Computed values

[HSE06@PBE] In2SeS [P-3m1, trigonal]: computed bandgap = 1.19 eV
[PBEsol] NaLaHfZrO6 [Cm] (remark: doubtful): me* = 1.09 m_0
[r2SCAN+rVV10] Hg3ZnSe2Te2 [Cm, monoclinic], (010) surface plane, 4.4 Å film: ionization potential (IP) = 5.42 eV
[PBEsol] NaCrSe2 [R-3m, rhombohedral], (11-20) surface plane, 5.6 Å film: γ_surf = 0.76 J/m2
[PBEsol] Sn2SSe [Amm2], sheet, 2 layers (remark: doubtful): CBM depth below vacuum = 3.69 eV
[PET-OMAD-S+D3(BJ) (machine-learned potential)] GaAlN2 [Pmn2_1, orthorhombic], (100) surface plane, 4.8 Å film: γ_surf = 2.58 J/m2
[PBE] CoNiB2 [Pmc2_1, orthorhombic], (010) surface plane, 7.8 Å film: work function = 5.00 eV
[PBE+D4] Ga2TeSe [P3m1, trigonal] (remark: doubtful: it includes the strain energy of another functional's geometry): ΔHf = -0.39 eV per atom
[rSCAN] gallium(III) phosphide, (110) surface plane, 7.7 Å film: ionization potential (IP) = 5.71 eV; vs measured: ionisation energy = 5.95 eV ((110) face)
[PBE] Ti2Mo2CN [I-4m2, tetragonal], (100) surface plane, 6.4 Å film: DOS near EF (about ±0.2 eV) = 0.826 states/eV per atom
[SevenNet-0+D3(BJ) (machine-learned potential)] tin(IV) nitride [P31c, trigonal], O-on-N substitution (O_N) (site 4 of 4), 1 in 16: substitution energy = -2.91 eV
[PBEsol] Ti2CN [R-3m, rhombohedral], (11-20) surface plane, 7.5 Å film: γ_surf = 3.46 J/m2
[PBE+rVV10L] Mo8MnCoPt2Ni4 [I4/mmm, tetragonal]: DOS near EF (about ±0.4 eV) = 0.780 states/eV per atom, spin polarization ratio near the Fermi energy = 5.15 %, max. atomic spin moment ms = 1.037 Bohr magnetons
[PET-OMat-S (machine-learned potential)] Fe5Co2 [C2/m, monoclinic] (remark: without LO-TO splitting): highest phonon wavenumber at q = 0 (without LO–TO splitting) = 301 cm-1
[WC] Zr3GeO8 [I-42m, tetragonal], Ta-on-Zr substitution (Ta_Zr) (4-fold site), 1 in 6 (remark: doubtful: it includes the strain energy of another functional's geometry): substitution energy = 3.28 eV
[r2SCAN] magnesia, neutral interstitial O (O_i), 54-atom cell: computed maximum gap around the Fermi energy = 5.128 eV, computed ε(lowest unoccupied) − ε(highest occupied) = 5.128 eV; vs measured: undoped MgO (rock-salt, Fm-3m): band gap = 7.8 eV (approximate)
[PBE] NaCuAs [P63/mmc], neutral Cu-on-As antisite, 24-atom cell (remark: doubtful): DOS near EF (about ±0.4 eV) = 0.530 states/eV per atom
[PBEsol] CsErSe4 [P4/nbm], (100) surface, 6.1 Å film (remark: not the ground state): magnetization M = 0.48 Bohr magnetons per atom
[r2SCAN+rVV10] AuTlSe2 [I-4m2], (100) surface, 3.7 Å film: work function = 5.61 eV
[PBE] Ga2CS [R3m, rhombohedral], (11-20) surface plane, 5.3 Å film: CBM depth below vacuum = 4.42 eV
[PBEsol] LiH2N [C2, monoclinic], Cd-on-Li substitution (Cd_Li) (4-fold site), 1 in 8 (remark: doubtful): unit-cell parameter b = 10.19 Å
[LDA] TiW [Cmmm], (100) surface, 6.3 Å film: DOS near EF (about ±0.2 eV) = 1.682 states/eV per atom
[vdW-DF] Nb5CrGa2 [P-4m2]: magnetization M = 0.20 Bohr magnetons per atom
[PBEsol+D3(BJ)] 1T-SnSSe, nanosheet, 1 layer (remark: doubtful): ionization potential (IP) = 5.90 eV